According to GGA-PBE, copper chromium disulfide [R3m, rhombohedral] has a theoretical smallest valence-to-conduction band separation at the same k-point of 0.58 eV. Measurements on CuCrS2 (R3m) find a smallest direct gap of 1.21 eV (nanostructure, UV-vis-NIR absorption).
At the r2SCAN+rVV10 level, HgAu2Se2 [C2/m, monoclinic] shows a mass per unit volume of 9.44 g/cm^3 and an energy of cohesion of 2.86 eV/atom.
According to r²SCAN, potassium triborate [Cc, monoclinic] has a high-frequency dielectric constant ε∞ (r2SCAN) of 2.14.
According to HSE, Cs4I3Cl [P4/mmm, tetragonal] has a theoretical VBM–CBM gap of 4.87 eV.
According to r2SCAN+U, La2MnPtO6 [P2_1/c, monoclinic] has a V/N of 12.9 Å3/atom.
At the r²SCAN level, LaCuAl3 [I4mm] shows a modulus of elasticity in shear of 58 GPa and an elastic modulus of 141 GPa.
At the GGA-PBE level, Rh2ZrIn [Fm-3m, cubic] shows a V/N of 17.3 Å3/atom.
At the r²SCAN level, gadolinium cuprate [I4/mmm, tetragonal] shows a bulk modulus of elasticity of 157 GPa, a modulus of elasticity in shear of 69 GPa and an elastic modulus of 181 GPa.
At the r²SCAN level, RuSbAs [P2_1/c, monoclinic] shows a magnetic moment of 0.00 μB/atom.
According to GGA-PBE, ScMg5Pt6Sn3 [P3m1, trigonal] has a mass per unit volume of 9.58 g/cm^3, an energy of cohesion of 4.41 eV/atom and an electronic DOS g(EF) of 0.43 per eV per atom.
According to r²SCAN, CsAu2F7 [C2/c, monoclinic] has a theoretical VBM–CBM gap of 2.59 eV.
At the r²SCAN level, Co3Al3Si4 [Im-3m, cubic] shows a V/N of 13.0 Å3/atom.
At the HSE level, Li6YScO6 [R3, rhombohedral] shows a theoretical VBM–CBM gap of 6.52 eV.
According to HSE, CsSr2Cl5 [I4/mcm, tetragonal] has a theoretical smallest valence-to-conduction band separation at the same k-point of 6.82 eV.
According to r2SCAN+rVV10, CsLuSe2 [P-6m2, hexagonal] has a mass fraction released as Se in the first step of 22.6 %.
At the r²SCAN level, Re6OsPd [P-6m2, hexagonal] shows a magnetic moment of 0.00 μB/atom.
At the r2SCAN+U level, LiCoPdF6 [R3, rhombohedral] shows a magnetic moment of 0.22 μB/atom.
According to r²SCAN, NaLiBa2F6 [Cmc2_1, orthorhombic] has a V/N of 17.4 Å3/atom.
At the a learned potential, which relaxed it where DFT didn't level, Li2FeSe2 [Ibam] shows a volume of the structure optimised with an ML potential alone of 18.39 Å3/atom, an energy of formation from structural optimisation using only a machine-learning force field of -0.962 eV/atom and an energy above hull after MLIP-only relaxation of 36 meV atom⁻¹.
At the r2SCAN+rVV10 level, V2MoO8 [P1, triclinic] shows a mass per unit volume of 2.99 g/cm^3, a decomposition energy (negative if stable) of 106 meV atom⁻¹ and an energy of cohesion of 5.76 eV/atom.
According to r²SCAN, GdPt2Si2 [P4/nmm, tetragonal] has a mass per unit volume of 11.57 g/cm^3, a decomposition energy (negative if stable) of -74 meV atom⁻¹, an energy of cohesion of 6.10 eV/atom and an electronic DOS g(EF) of 0.44 per eV per atom.
According to r2SCAN+rVV10, high-temperature trithallium lead pentabromide has a mass per unit volume of 7.00 g/cm^3, a decomposition energy (negative if stable) of 7 meV atom⁻¹ and an energy of cohesion of 2.95 eV/atom. When Tl3PbBr5 (orthorhombic, P212121) is measured, the density is 6.8 g/cm³.
According to r2SCAN+rVV10, SrSi2O2N2 [Cmc2_1, orthorhombic] has a V/N of 12.2 Å3/atom.
According to PBEsol+DMFT at 600 K with a fixed double counting, V3SbH4 [P4/mmm, tetragonal] (double counting: fixed, kelvin: 600) has a spectral weight on magnetic ions normalised to the total at the poorer edge of the DMFT energy gap, assigned 0 if there is no gap or a broad band sets it of 0.0 %.